Calculated properties

TaCu (space group C2/m, No. 12), +2% biaxial strain in the (010) plane by DFT-PBE -> DOS within ~0.2 eV of EF 0.750 states/eV per atom, elastic strain energy 7.392 meV/atom, mean in-plane stress σ∥ (positive = tensile) 3.669 GPa
K2AgGaH6 (space group Fm-3m) by MACE-MPA-0 (machine-learned potential) -> C11 37.05 GPa, C12 43.98 GPa, C44 25.94 GPa
Li₇SbO₆ (space group R3, No. 146), +3.6% shear strain between [1-100] and [11-20] by RPBE -> elastic strain energy 2.010 meV/atom, shear stress σs 1.639 GPa
MgNiO₂ (space group R-3m, No. 166), +1.2% biaxial strain in the (0001) plane by DFT-PBEsol (remark: doubtful) -> hole effective mass (harmonic mean over directions) 3.944 m_0
Ta₃VO₁₀ (space group Pm, No. 6), +2% uniaxial strain along [100] by DFT-r2SCAN -> d_max from V to its first coordination shell 1.753 angstrom, strain averaged over the two transverse directions -0.398 %
HCl (space group Cmc2₁, No. 36) by HSE06@PBE -> theoretical minimum direct band gap 7.245 eV
WMo₃Se₄Te₄ (space group Imm2, No. 44), +2.25% biaxial strain in the (010) plane, other dimensions held by rVV10 (remark: doubtful) -> elastic strain energy 12.11 meV/atom
FeCdIn₈ (space group C222, No. 21), +5.4% shear strain between [010] and [100] by MACE-MPA-0 (machine-learned potential) -> elastic strain energy 0.910 meV/atom, shear stress σs 0.194 GPa
PbSi₅C₄Ge₂ (space group Pmm2, No. 25) by DFT-PBEsol (remark: doubtful: the average over energy may be far from the value at the Fermi level itself, and can even change the other way) -> DOS within ~0.4 eV of EF 0.145 states/eV per atom
CuFe2O4 (space group Fd-3m) by PET-OMat-S (machine-learned potential) -> volume 10.9 Å3/atom
CdGeSeTe (space group R3m, No. 160) by MACE-MPA-0 (machine-learned potential) -> lowest zone-centre optic mode frequency (negative when imaginary) 36.94 1/cm
ZrGeSi₂O₈ (space group C2/m, No. 12), +0.8% biaxial strain in the (001) plane by DFT-PBEsol -> CBM effective mass 0.88 m_0
Hf₃TiSe₈ (space group C2/m, No. 12) by PET-MAD-S 1.6 (machine-learned potential) -> K0 54 GPa
SnSe₂ (space group Fd-3m, No. 227) by DFT-PBEsol -> volume 26.4 Å3/atom; vs experimental value: SnSe2 (P-3m1): volume 25.64 Å³/atom (diffraction)
alpha-Al2O3 (space group R-3c), at 2 GPa by HSE06@PBE -> theoretical minimum direct band gap 8.084 eV; vs experimental value: Al2O3 (sapphire, R-3c) at ambient pressure: band gap 9.0 eV (300 K)
Sb₄Se₃Te₃ (space group P-1, No. 2), +2% biaxial strain in the (001) plane by PBE+D3(BJ) (remark: doubtful: it relaxed to a cell whose proportions differ from the given one's by over 8%) -> volume 29.5 Å3/atom
Cs2RbCr2F9 (space group P63/mmc) by PBE+U -> cell parameter a 6.274 angstrom, lattice parameter c 15.61 angstrom
B2 ScCd, at 1 GPa by DFT-r2SCAN -> volume 21.5 Å3/atom
W₂S₃Te (space group Imm2, No. 44), -1.2% biaxial strain in the (010) plane by PBE+D3(BJ) -> hole effective mass (harmonic mean over directions) 1.248 m_0, elastic strain energy 4.523 meV/atom, mean in-plane stress σ∥ (positive = tensile) -3.120 GPa
CrPt₂CoO₄ (space group C2/m, No. 12), -0.75% biaxial strain in the (001) plane by DFT-PBEsol -> volume 10.4 Å3/atom
WMoTe₄ (space group P-6m2, No. 187) by PBEsol0 -> theoretical band gap 1.77 eV
HfTi₃O₈ (space group Cmmm, No. 65), +1% biaxial strain in the (001) plane by DFT-PBEsol (remark: without LO-TO splitting) -> highest phonon wavenumber at q = 0 (without LO–TO splitting) 780 1/cm
Mn₂SeTe (space group P3m1, No. 156), on the lattice of Zn2SeTe by DFT-PBE (remark: doubtful) -> DOS within ~0.2 eV of EF 0.532 states/eV per atom, spin polarization near EF -50.76 %
BiSbSe₂Te (space group R3m, No. 160) by PBE+D3(BJ) -> ΔHf -0.30 eV atom⁻¹
NbW₃S₂Se₆ (space group Pm, No. 6) by r2SCAN+rVV10 -> DOS within ~0.4 eV of EF 0.241 states/eV per atom
GaBN2 (space group P3m1) by r2SCAN+rVV10 -> theoretical minimum direct band gap 1.115 eV
In2Al4AsPSb4 (space group P3m1), +1.12% shear strain between [1-100] and [11-20] by RPBE (remark: doubtful: it includes the strain energy of another functional's geometry) -> elastic strain energy 0.114 meV/atom
ZrHf₂SiO₈ (space group Pm, No. 6) by SevenNet-0+D3(BJ) (machine-learned potential) -> volume 11.4 Å3/atom
YScGaN₃ (space group P3m1, No. 156) by PET-OMAD-S (machine-learned potential) -> isotropic shear modulus μ (Hill approximation) 72.03 GPa, VRH-averaged elastic modulus E 191.5 GPa, C11 333.0 GPa, C12 139.0 GPa, C13 92.90 GPa, C33 364.9 GPa
Hf3CrCo5Ni3 (space group R3m) by DFT-PBE -> cell parameter a 4.811 angstrom, lattice parameter c 23.63 angstrom
NaBiO₂ (space group P4mm, No. 99) by PBE+D3(BJ) -> CBM effective mass 0.31 m_0
BaSrHf₂Ag₄Bi₄ (space group R3m, No. 160) by DFT-PBE (remark: doubtful: it includes the strain energy of another functional's geometry) -> ΔHf -0.10 eV atom⁻¹